DFT results

Crystal & Symmetry & Case & Method & Remark & Result & experimental value \\
\hline
cadmium tin magnesium oxide (CdSn3Mg2O6) & P4mm, No. 99 & - & PBE+D3(BJ) & - & theoretical density 5.415 g/cm3; average nearest-neighbor distance ⟨dNN⟩ 2.134 Å; a-axis lattice constant 3.958 Å; lattice parameter c 12.00 Å; average Mg-site bond length (4 nearest neighbors) 2.007 Å & - \\
ordered SrTi0.5Hf0.5O3 & P4/mmm, No. 123 & - & PBE & - & theoretical density 6.230 g/cm3; average nearest-neighbor distance ⟨dNN⟩ 2.153 Å; a-axis lattice constant 4.059 Å; lattice parameter c 8.049 Å; average Hf-site bond length (6 nearest neighbors) 2.050 Å & - \\
AuSbPI & P3m1, No. 156 & - & PBE+D3(BJ) & - & theoretical density 7.175 g/cm3; average nearest-neighbor distance ⟨dNN⟩ 2.548 Å; a-axis lattice constant 3.729 Å; lattice parameter c 18.32 Å; mean first-shell distance ⟨R⟩ for the I site 2.875 Å & - \\
BAl2N3 & I-4m2 & - & PBEsol & - & theoretical density 3.343 g/cm3; average nearest-neighbor distance ⟨dNN⟩ 1.764 Å; a-axis lattice constant 2.890 Å; lattice parameter c 12.70 Å; average B-site bond length (4 nearest neighbors) 1.675 Å & - \\
HfTiS4 & Cmmm & - & r2SCAN & - & theoretical density 4.655 g/cm3; average nearest-neighbor distance ⟨dNN⟩ 2.440 Å; a-axis lattice constant 8.385 Å; lattice parameter b 8.448 Å; lattice parameter c 3.572 Å; average S-site bond length (3 nearest neighbors) 2.475 Å & - \\
PbHgSSe & Pmm2 & - & PBE & - & theoretical density 7.631 g/cm3; average nearest-neighbor distance ⟨dNN⟩ 2.742 Å; a-axis lattice constant 4.413 Å; lattice parameter b 5.800 Å; lattice parameter c 4.411 Å; average Hg-site bond length (2 nearest neighbors) 2.535 Å & - \\
Pb3ZrPtSe7 & I4mm & - & PBEsol & - & theoretical density 7.531 g/cm3; average nearest-neighbor distance ⟨dNN⟩ 2.621 Å; a-axis lattice constant 4.982 Å; lattice parameter c 25.95 Å; mean first-shell distance ⟨R⟩ for the Se site 2.585 Å & - \\
Ga3Al2N2Sb3 & R3m & - & PBE & - & theoretical density 5.189 g/cm3; average nearest-neighbor distance ⟨dNN⟩ 2.276 Å; a-axis lattice constant 3.800 Å; lattice parameter c 50.41 Å; average N-site bond length (4 nearest neighbors) 2.156 Å & - \\
Zn2NBr & P3m1, No. 156 & - & PBE+D3(BJ) & - & theoretical density 5.286 g/cm3; average nearest-neighbor distance ⟨dNN⟩ 2.089 Å; a-axis lattice constant 3.497 Å; lattice parameter c 6.665 Å; average Br-site bond length (3 nearest neighbors) 2.555 Å & - \\
NbSiO4 & I41md & - & r2SCAN & - & theoretical density 5.259 g/cm3; average nearest-neighbor distance ⟨dNN⟩ 1.798 Å; a-axis lattice constant 6.234 Å; lattice parameter c 6.013 Å; average Nb-site bond length (6 nearest neighbors) 2.037 Å & - \\
ScOF & R-3m & - & PBEsol & - & theoretical density 4.117 g/cm3; average nearest-neighbor distance ⟨dNN⟩ 2.154 Å; a-axis lattice constant 3.539 Å; lattice parameter c 17.84 Å; average Sc-site bond length (8 nearest neighbors) 2.197 Å & - \\
NbMo & Pm-3m & - & PBE & - & theoretical density 9.349 g/cm3; average nearest-neighbor distance ⟨dNN⟩ 2.793 Å; a-axis lattice constant 3.225 Å; average Mo-site bond length (12 nearest neighbors) 2.937 Å & - \\
strontium tin titanium oxide (SrSnTi2O6) & Fm-3m, No. 225 & - & PBE & - & theoretical density 5.383 g/cm3; average nearest-neighbor distance ⟨dNN⟩ 2.136 Å; a-axis lattice constant 7.890 Å; average Sn-site bond length (12 nearest neighbors) 2.789 Å & - \\
intermetallic MnCoPdNi & Pmmm, No. 47 & - & PBE & - & theoretical density 9.117 g/cm3; average nearest-neighbor distance ⟨dNN⟩ 2.614 Å; a-axis lattice constant 3.683 Å; lattice parameter b 3.711 Å; lattice parameter c 3.718 Å; average Mn-site bond length (12 nearest neighbors) 2.619 Å & - \\
tin carbide (Sn2C) & Imma, No. 74 & - & PBEsol & - & theoretical density 6.787 g/cm3; average nearest-neighbor distance ⟨dNN⟩ 2.075 Å; a-axis lattice constant 2.806 Å; lattice parameter b 13.79 Å; lattice parameter c 6.310 Å; mean first-shell distance ⟨R⟩ for the Sn site 2.332 Å & - \\
metaarsenic acid & R-3, No. 148 & - & PBE+D3(BJ) & - & theoretical density 4.532 g/cm3; average nearest-neighbor distance ⟨dNN⟩ 1.612 Å; a-axis lattice constant 4.643 Å; lattice parameter c 14.59 Å; mean first-shell distance ⟨R⟩ for the O site 1.549 Å & - \\
wurtzite SiGe & P63mc & - & PBEsol & - & theoretical density 3.903 g/cm3; average nearest-neighbor distance ⟨dNN⟩ 2.401 Å; a-axis lattice constant 3.913 Å; lattice parameter c 6.463 Å; minimum nearest-neighbour distance for Si 2.401 Å & - \\
ordered In0.5Sc0.5N & P3m1, No. 156 & - & PBEsol & - & theoretical density 5.273 g/cm3; average nearest-neighbor distance ⟨dNN⟩ 2.111 Å; a-axis lattice constant 3.535 Å; lattice parameter c 5.463 Å; average Sc-site bond length (4 nearest neighbors) 2.103 Å & - \\
CdI2-type tin(IV) selenide & - & - & PBE+D3(BJ) & - & theoretical density 5.989 g/cm3; average nearest-neighbor distance ⟨dNN⟩ 2.732 Å; a-axis lattice constant 3.841 Å; lattice parameter c 6.003 Å; average Sn-site bond length (6 nearest neighbors) 2.732 Å & density = 6.01 g/cm³ (trigonal), a = 3.807, c = 6.128 Å (diffraction) \\
NbSiBi & P4/nmm, No. 129 & - & PBEsol & - & theoretical density 9.561 g/cm3; average nearest-neighbor distance ⟨dNN⟩ 2.725 Å; a-axis lattice constant 3.701 Å; lattice parameter c 8.369 Å; average Bi-site bond length (9 nearest neighbors) 3.134 Å & - \\
La3MnAl2O9 & P4/mmm & - & PBE & - & theoretical density 6.521 g/cm3; average nearest-neighbor distance ⟨dNN⟩ 2.068 Å; a-axis lattice constant 3.848 Å; lattice parameter c 11.52 Å; average Mn-site bond length (6 nearest neighbors) 1.946 Å & - \\
Al3Nb3N8 & R-3m & - & PBE & - & theoretical density 5.087 g/cm3; average nearest-neighbor distance ⟨dNN⟩ 1.985 Å; a-axis lattice constant 6.013 Å; lattice parameter c 14.75 Å; mean first-shell distance ⟨R⟩ for the Nb site 2.013 Å & - \\
lanthanum scandium aluminum oxide (La2ScAlO6) & R-3, No. 148 & - & PBEsol & - & theoretical density 6.218 g/cm3; average nearest-neighbor distance ⟨dNN⟩ 2.024 Å; a-axis lattice constant 5.556 Å; lattice parameter c 13.36 Å; average La-site bond length (6 nearest neighbors) 2.562 Å & - \\
intermetallic VMn & Pm-3m, No. 221 & - & LDA & - & theoretical density 7.894 g/cm3; average nearest-neighbor distance ⟨dNN⟩ 2.437 Å; a-axis lattice constant 2.813 Å; average Mn-site bond length (8 nearest neighbors) 2.437 Å & a = 2.904 Å (powder, X-ray Debye-Scherrer) \\
MgGeSb2 & R-3m & - & r2SCAN & - & theoretical density 5.669 g/cm3; average nearest-neighbor distance ⟨dNN⟩ 2.895 Å; a-axis lattice constant 3.963 Å; lattice parameter c 21.99 Å; average Sb-site bond length (6 nearest neighbors) 2.933 Å & - \\
rock-salt scandium mononitride & Fm-3m, No. 225 & biaxial ε∥ = -1%, (001) plane & PBEsol & - & theoretical density 4.466 g/cm3; average nearest-neighbor distance ⟨dNN⟩ 2.210 Å; shortest N–neighbor distance in the first coordination shell 2.210 Å; longest N–X distance (X = first-shell neighbor) 2.244 Å; relative change in the (001) interplanar spacing 0.502 % & unstrained ScN (Fm-3m): density = 4.2 g/cm³ \\
lanthanum iron aluminum oxide (La2FeAlO6) & I4/m, No. 87 & biaxial ε∥ = -3%, (110) plane & PBE & doubtful: the cells may be in different spin or electronic states, so their differences needn't come from the stated change & theoretical density 6.945 g/cm3; average nearest-neighbor distance ⟨dNN⟩ 2.008 Å; shortest Fe–neighbor distance in the first coordination shell 1.897 Å; longest Fe–X distance (X = first-shell neighbor) 1.982 Å; relative change in the (110) interplanar spacing 1.491 % & - \\
Sc3Hf2N3O4 & Immm & - & PBEsol & - & theoretical density 6.479 g/cm3; average nearest-neighbor distance ⟨dNN⟩ 2.032 Å; a-axis lattice constant 3.788 Å; lattice parameter b 4.191 Å; lattice parameter c 19.30 Å; average Hf-site bond length (6 nearest neighbors) 2.064 Å & - \\
Bi2As2Se3Te3 & Cm & - & PBE+D3(BJ) & - & theoretical density 7.010 g/cm3; average nearest-neighbor distance ⟨dNN⟩ 2.708 Å; a-axis lattice constant 14.78 Å; lattice parameter b 4.016 Å; lattice parameter c 9.512 Å; β (conventional cell) 94.64 ° & - \\
cadmium zinc nitride (Cd3ZnN) & Pm-3m, No. 221 & - & PBE & - & theoretical density 6.945 g/cm3; average nearest-neighbor distance ⟨dNN⟩ 2.510 Å; a-axis lattice constant 4.636 Å; average Cd-site bond length (2 nearest neighbors) 2.318 Å & - \\
indium scandium nitride (In5ScN6) & R3, No. 146 & - & r2SCAN & - & theoretical density 6.300 g/cm3; average nearest-neighbor distance ⟨dNN⟩ 2.140 Å; a-axis lattice constant 6.138 Å; lattice parameter c 17.04 Å; average Sc-site bond length (4 nearest neighbors) 2.109 Å & - \\
Ga4N3P & P3m1, No. 156 & - & PBEsol & - & theoretical density 5.500 g/cm3; average nearest-neighbor distance ⟨dNN⟩ 1.995 Å; a-axis lattice constant 3.327 Å; lattice parameter c 11.09 Å; mean first-shell distance ⟨R⟩ for the Ga site 1.994 Å & - \\